Simulation summary

formula, space group, case, experiment, theory, remark, result
NiAl2O4, "I41/amd, tetragonal", "aluminum-site manganese (MnAl), substituted fraction x = 1/8", -, HSE06, -, net spin magnetic moment per cell 10 μ_B; largest on-site spin moment 1.958 μ_B
RuAgBi2O6, "R3, rhombohedral", "neutral copper at an interstitial site (Cu_i), 30-atom host supercell, chemical potentials taken from the elemental phases", -, PBEsol, doubtful, E_form 0.79 eV
Au4Si, -, "slab cut parallel to the (110) plane, ~8 Å thick", -, LDA, doubtful, "near-Fermi-level density of states (DOS, window half-width ≈ 0.2 eV) 0.208 states/eV per atom"
ScNb2Si2 (100) surface, "P4/mbm, tetragonal", 10.3 Å thick film, -, PBEsol, -, calculated VBM–CBM gap 0.00 eV
Ge5Si (10-11) surface, "P-62m, hexagonal", "d_slab = 8.8 Å, hydrogen termination", -, TM, "doubtful: the run may have ended in a false, metastable or unconverged electronic or spin state", calculated direct band gap 0.456 eV
Cr4N, "Fdd2, orthorhombic", -, -, MACE-MPA-0 (machine-learned potential), -, volume 10.6 Å^3/atom
Cs2Pb2STe2 (010) surface, "C2/m, monoclinic", 5.2 Å thick film, -, HSE06, -, surface formation energy 0.11 J/m2
ordered TiNbSi1.25Ge0.75, "Pm, monoclinic", "silicon-site lead (PbSi) (site 3 of 5), substituted fraction x = 1/10", -, MS-B86bl, doubtful: it includes the strain energy of another functional's geometry, substitution energy 2.09 eV
NaLi2AsO4, Pmn21, "Cl substituting for O (site 2 of 3), 1 in 16", -, r2SCAN, -, substitution energy 2.96 eV
HfZr3NbN5, R3m, "neutral Zr vacancy (site 1 of 3), 30-atom cell, from the pure elements", -, rev-vdW-DF2, doubtful: it includes the strain energy of another functional's geometry, E_form 2.80 eV
Hf3Se2, "I4/mmm, tetragonal", "nanosheet, 3-layer-thick film", -, r²SCAN+D3(BJ), -, "near-Fermi-level density of states (DOS, window half-width ≈ 0.2 eV) 0.290 states/eV per atom"
FeP, "C2/m, monoclinic", -, "FeP (MnP-type orthorhombic, Pnma): bulk modulus = 205 GPa (high-pressure diffraction)", r2SCAN, -, bulk modulus B 213 GPa